DFT results

When tetragonal YSc2AlN4 in I4/mmm, #139 (-3.6% uniaxial strain along [001], other dimensions held) is calculated with PBE, the avg. NN distance r_NN is 2.084 Å, the shortest center-to-vertex distance in the Y coordination polyhedron is 2.306 Å and the longest Y bond length in the first coordination shell is 2.306 Å. When rhombohedral Cr6OsO12 in R-3, #148 is calculated with r2SCAN, the net spin moment is 0.95 μB per atom. When cubic Ta3Fe3C in Fd-3m, #227 is calculated with PBE, the a-axis length is 11.39 Å. When monoclinic In2GeSiO7 in Cm, #8 (-3% biaxial strain in the (001) plane, other dimensions held) is calculated with PBEsol, the hole effective mass (harmonic mean over directions) is 1.815 m_e, the E(ε) − E(0) is 21.59 meV/atom and the avg. in-plane stress (+ = tension) is -9.572 GPa. When orthorhombic Au4In3Sn in Pmm2, #25 (-3% biaxial strain in the (010) plane) is calculated with PET-OMat-S (machine-learned potential), the E(ε) − E(0) is 6.950 meV/atom and the avg. in-plane stress (+ = tension) is -1.574 GPa. When tetragonal ordered W0.5Mo0.5Se3 in P4/mmm, #123 is calculated with r2SCAN, the mean atomic volume is 29.7 A^3/atom. When tetragonal InLiO in P4/mmm, #123 is calculated with PBE, the near-Fermi-level density of states (DOS, window half-width ≈ 0.2 eV) is 0.160 states/eV per atom and the average v_F is 7.528 10⁵ m/s. As measured, unstrained Se (P3221) has a smallest direct gap of 1.95 eV (at an unstated temperature). We ran WC on trigonal Se in P3221 (-0.8% uniaxial strain along [11-20]) and found that its theoretical min. direct gap is 0.416 eV. We ran PBEsol on a sheet of WMoSeTe3 (remark: doubtful) and found that its conduction band minimum below the vacuum level is 3.51 eV. When orthorhombic FeNiB in Ima2, #46 is calculated with SCAN, the net spin moment is 0.89 μB per atom. We ran PW91 on an isolated sheet of AuHO2 (remark: doubtful) and found that its lowest q = 0 optical phonon frequency ν_opt (minus sign if imaginary) is 211.2 cm-1. We ran LDA on Ag3In4 in I4/mmm (+1.5% biaxial strain in the (001) plane) and found that its out-of-plane strain normal to (001) is -1.704 %. We ran r2SCAN+rVV10 on tetragonal GeSn2ZnO4 in P4/nmm, #129 (remark: doubtful) and found that its m_e* is 0.45 m_e. When Zr2Nb3CN4 in Immm (-1% biaxial strain in the (001) plane) is calculated with PBE, the E(ε) − E(0) is 3.636 meV/atom and the avg. in-plane stress (+ = tension) is -4.928 GPa. We ran TPSS on monoclinic Mg5Zn2O7 in C2/m, #12 (remark: doubtful) and found that its hole effective mass (harmonic mean over directions) is 1.099 m_e. When tetragonal CsV2P2 in I4/mmm, #139 (on the lattice of CsMn2P2) is calculated with MS2, the near-Fermi-level density of states (DOS, window half-width ≈ 0.2 eV) is 0.897 states/eV per atom. When orthorhombic In2GaPAs2 in Immm, #71 is calculated with r2SCAN, the near-Fermi-level density of states (DOS, window half-width ≈ 0.2 eV) is 0.508 states/eV per atom. In experiments on InSe (phase not stated), the formation enthalpy is -28 kcal/mol (298 K). When hexagonal InSe (indium monoselenide) in P6_3/mmc, #194 is calculated with r2SCAN (remark: doubtful: it includes the strain energy of another functional's geometry), the formation energy from the elements is -0.51 eV/atom. We ran MACE-MPA-0 (machine-learned potential) on trigonal TaW2MoN4 in P-3m1, #164 (-1.6% biaxial strain in the (0001) plane) and found that its mean atomic volume is 10.0 A^3/atom. We ran RPBE on orthorhombic ZrWO4F2 in Pmmm, #47 and found that its formation energy from the elements is -2.65 eV/atom. When orthorhombic NbWCN in Pmm2, #25 is calculated with rev-vdW-DF2, the near-Fermi-level density of states (DOS, window half-width ≈ 0.2 eV) is 0.114 states/eV per atom. When an isolated sheet of SnSeS (+1.5% biaxial strain in its plane) is calculated with PET-OMat-S (machine-learned potential), the E(ε) − E(0) is 4.238 meV/atom and the average in-plane stress σ_2D (+ tensile, − compressive) is 1.065 N/m. We ran PBE on tetragonal KMnO2 in I-42d, #122 and found that its formation energy from the elements is -1.63 eV/atom. We ran MACE-MPA-0 (machine-learned potential) on hexagonal MoRu in P-6m2, #187 (-1% uniaxial strain along [11-20]) and found that its mean atomic volume is 14.8 A^3/atom.